Simulation summary

Compound, Space group, System, Functional, Remark, Theoretical bandgap energy [eV], expt.
tetragonal Co2Ge2Lu, I4/mmm, -, HISS, -, 0.00, -
tetragonal ordered InP0.2As0.8, I4/mmm, -, HSE06, -, 0.00, -
hexagonal AlIn2La6, P-62m, "(10-10) surface plane, 21.9 Å film", r2SCAN, -, 0.00, -
rhombohedral Cd4HgSe2Te3, R3m, "(0 1 0) surface plane, 4.5 Å film", HSE06, -, 2.55, -
monoclinic Al3AsInSb3, Cm, "(0 1 0) surface plane, 8.7 Å film", PBEsol, -, 0.81, -
Cd5SeTe4, Imm2, "(100) surface, 9.1 Å film", HSE06, -, 2.18, "bulk Cd5SeTe4 (alloy, F-43m): band gap 1.43 eV (photoluminescence)"
trigonal CHfTeZr, P-3m1, -, MS1, -, 0.00, -
Pt2CuGa, I4/mmm, "(100) surface, 9.9 Å film", HSE06, -, 0.00, -
tetragonal As4Ga2MgSi, I-42m, -, r2SCAN, -, 1.18, -
rhombohedral Al4AsInSb4, R3m, "(11-20) surface plane, 8.7 Å film", r2SCAN, -, 1.13, -
CaMn2NP, -, "(100)-cut slab, about 7 Å thick (on the ordered crystal's own axes), with Fe for the outermost Mn", HSE06, -, 0.00, -
Mn5Fe2, C2/c, "(110) surface, 7.9 Å film", PBEsol, doubtful, 0.00, -
tetragonal AsCuGa2Te2, I-4m2, -, HSE06, -, 0.93, -
monoclinic Hf2Ni2Zn3, C2/m, "(1 0 0) surface plane, 12.3 Å film", HSE06, -, 0.00, -
orthorhombic ordered BaSe0.5Te0.5, Pmmn, "(1 0 0) surface plane, 11.9 Å film", BLYP, -, 1.43, -
trigonal Co2Si3, P-3m1, -, PBEsol, -, 0.00, -
K3NaAu2As2, Pm, -, HSE06, -, 1.31, -
hexagonal AlB2, P6/mmm, "(11-20) surface plane, 7.5 Å film", r2SCAN, -, 0.00, -
orthorhombic Ag3Al2Ga, Pmmn, "(0 1 0) surface plane, 13.1 Å film", HSE06, -, 0.00, -
Ca2NCl, P63/mmc, -, HISS, -, 4.22, -
HfS3, -, two-dimensional structure, r2SCAN, -, 1.51, -
monoclinic FeMnNi8Pt2, C2/m, -, r²SCAN+SOC, -, 0.00, -
orthorhombic As2CrMo, Pmc2_1, "(0 1 0) surface plane, 6.2 Å film", HSE06, -, 0.00, -
NbPt6Ni2, C2/m, "(100) surface, 11.0 Å film", PBEsol, -, 0.00, -